Simulation summary

We ran DFT (PBEsol) on CdCu<sub>2</sub>O<sub>4</sub>W in I4mm (at p = 8 GPa) and found that its mass density is 8.384 g/cm^3, its mean nearest-neighbour (NN) spacing is 1.986 Å, its shortest bond length from W to its first coordination sphere is 1.874 Å, its longest W bond length in the first coordination shell is 1.874 Å and its dilatation ΔV/V is -24.09 %.
We ran PET-OMat-S (machine-learned potential) on NiSi<sub>8</sub>Ti<sub>3</sub> in Cmmm and found that its mean atomic volume is 15.7 Å3/atom.
When Ru3Sb in Pmmn is calculated with DFT (PBE) (remark: without LO-TO splitting), the highest optical phonon frequency at Γ is 226 1/cm.
We ran DFT-LDA on ordered In<sub>0.5</sub>Al<sub>0.5</sub>Sb in P-4m2 (ε<sub>biax</sub> = -2.25% in the (001) plane) and found that its energy relative to the unstrained structure is 7.465 meV/atom and its average of the two in-plane principal stresses (tension taken as positive) is -1.743 GPa.
We ran PBE+U on Mn3PO4F3 in R3 and found that its mean atomic volume is 18.3 Å3/atom.
We ran revTPSS on C40 vanadium disilicide and found that its electronic DOS in a window of about ±0.2 eV centered on the Fermi energy is 0.571 states/eV per atom.
We ran DFT (PBE) on Cs<sub>4</sub>O<sub>6</sub>TeW in P3 (remark: doubtful) and found that its m<sub>e</sub>* is 2.28 m₀.
When CSiTaW in C2/m is calculated with MACE-MPA-0 (machine-learned potential) (remark: without LO-TO splitting), the highest optical phonon frequency at Γ is 471 1/cm.
We ran DFT (PBEsol) on Nb4CN3 in P-3m1 (-2.4% biaxial strain in the (11-20) plane) and found that its mean atomic volume is 10.2 Å3/atom.
We ran GFN1-xTB (tight binding) on GeSnSi4N8 in P1 (remark: doubtful) and found that its directionally averaged hole effective mass (harmonic mean) is 3.896 m₀.
We ran PET-MAD-S 1.6 (machine-learned potential) on ordered Ta<sub>0.4</sub>Nb<sub>0.6</sub>P in P-6m2 and found that its formation energy per atom is -1.08 eV atom⁻¹.
When a two-dimensional crystal of ordered WSe<sub>1.5</sub>Te<sub>0.5</sub> (uniaxially strained in-plane by +3%, normal to a shortest lattice vector, remaining dimensions unchanged) is calculated with DFT (PBEsol), the mean nearest-neighbour (NN) spacing is 2.559 Å, the out-of-plane distance between the outermost atoms is 3.515 Å, the shortest bond length from W to its first coordination sphere is 2.529 Å and the longest W bond length in the first coordination shell is 2.721 Å.
When ilmenite-type LiNbO3 in R-3 is calculated with PBE0@PBE, the calculated smallest valence-to-conduction band gap at the same k-point is 6.583 eV. When LiNbO3 (R3c) is measured, the smallest direct gap is 3.8 eV (single crystal, optical absorption).
We ran AM05+SOC on Ge<sub>7</sub>Pb in P3m1 (uniaxial strain ∥ [0001]: +2%, transverse dimensions constant) and found that its calculated E<sub>g</sub> is 0.00 eV.
We ran PBEsol+D3(BJ) on Mg2Cd2S3Se in Cmmm (+2% biaxial strain in the (010) plane) and found that its mean atomic volume is 19.4 Å3/atom.
When Sn2SSe in Amm2 is calculated with rev-vdW-DF2, the calculated smallest valence-to-conduction band gap at the same k-point is 0.442 eV.
We ran DFT (r2SCAN) on AlB2-type zirconium boride (+1.2% [11-20] uniaxial strain) and found that its frequency of the lowest Γ-point optical mode (negative values denote imaginary frequencies) is 446.0 1/cm.
When plumbous fluoride in P2<sub>1</sub>2<sub>1</sub>2<sub>1</sub> is calculated with DFT (PBE), the mean atomic volume is 20.4 Å3/atom. When PbF2 (Fm-3m) is measured, the volume is 17.46 Å³/atom (diffraction).
When α-quartz SiO2 in P3221 is calculated with non-SCC DFTB (tight binding), the mean atomic volume is 12.3 Å3/atom. Measurements on SiO2 (P3221) find a volume of 12.56 Å³/atom (298 K, diffraction).
When LiPbH3 in Pm-3m is calculated with DFT (PBEsol), the frequency of the lowest Γ-point optical mode (negative values denote imaginary frequencies) is -364.0 1/cm.
When paraelectric antimony sulphoiodide in Pnma (+2.4% [010] uniaxial strain) is calculated with SevenNet-l3i5+D3(BJ) (machine-learned potential), the energy relative to the unstrained structure is 2.176 meV/atom and the uniaxial stress (tension positive) is 0.998 GPa.
We ran DFT (PBEsol) on CHfN<sub>2</sub>Zr<sub>2</sub> in P3m1 and found that its (ρλ)_c is 9.352 10⁻¹⁶ Ω m².
We ran PET-OMat-S (machine-learned potential) on Si5Ge2Sn3 in R3m (at 1.5 GPa) and found that its mean atomic volume is 24.7 Å3/atom.
We ran DFT-LDA on Cs<sub>2</sub>FeGaS<sub>4</sub> in C2 (ε<sub>biax</sub> = -1.5% in the (001) plane) and found that its unit-cell parameter a is 7.077 Å, its lattice constant b is 11.57 Å, its c lattice constant is 5.648 Å, its mass density is 4.039 g/cm^3, its mean nearest-neighbour (NN) spacing is 2.539 Å and its shortest bond length from S to its first coordination sphere is 2.229 Å.
We ran MACE-MPA-0+D3(BJ) (machine-learned potential) on ordered Ge<sub>0.5</sub>Si<sub>0.5</sub>O<sub>2</sub> in Cc and found that its mean atomic volume is 18.4 Å3/atom.
When As<sub>2</sub>Ba<sub>2</sub>Mn<sub>3</sub>O<sub>2</sub> in I-4m2 is calculated with DFT (PBEsol), the unit-cell parameter a is 4.056 Å, the c lattice constant is 19.80 Å, the mass density is 6.336 g/cm^3, the mean nearest-neighbour (NN) spacing is 2.374 Å, the shortest bond length from Ba to its first coordination sphere is 2.719 Å and the longest Ba bond length in the first coordination shell is 2.731 Å.
When CaHf<sub>2</sub>O<sub>6</sub>Pb in P4/mmm is calculated with MACE-MPA-0 (machine-learned potential), the mean atomic volume is 14.1 Å3/atom.
When ordered MoS<sub>0.5</sub>SeTe<sub>0.5</sub> in P3m1 (-0.75% [0001] uniaxial strain) is calculated with DFT (PBEsol), the calculated E<sub>g</sub> is 0.38 eV.
When CNTi<sub>2</sub> in R-3m (at p = 7.5 GPa) is calculated with PET-OMat-S (machine-learned potential), the mean atomic volume is 9.6 Å3/atom.
We ran DFT (PBE) on ScAlN2 in P3m1 and found that its static k value is 11.9.
We ran PET-OMat-S (machine-learned potential) on Z phase (CrNNb) (ε<sub>biax</sub> = -1.2% in the (001) plane) and found that its mean atomic volume is 11.2 Å3/atom. When unstrained CrNNb (P4/nmm) is measured, the volume is 11.36 Å³/atom (diffraction).
We ran revPBE on In<sub>3</sub>PSb<sub>2</sub> in Imm2 (-1.5% [100] uniaxial strain) and found that its mean atomic volume is 33.0 Å3/atom.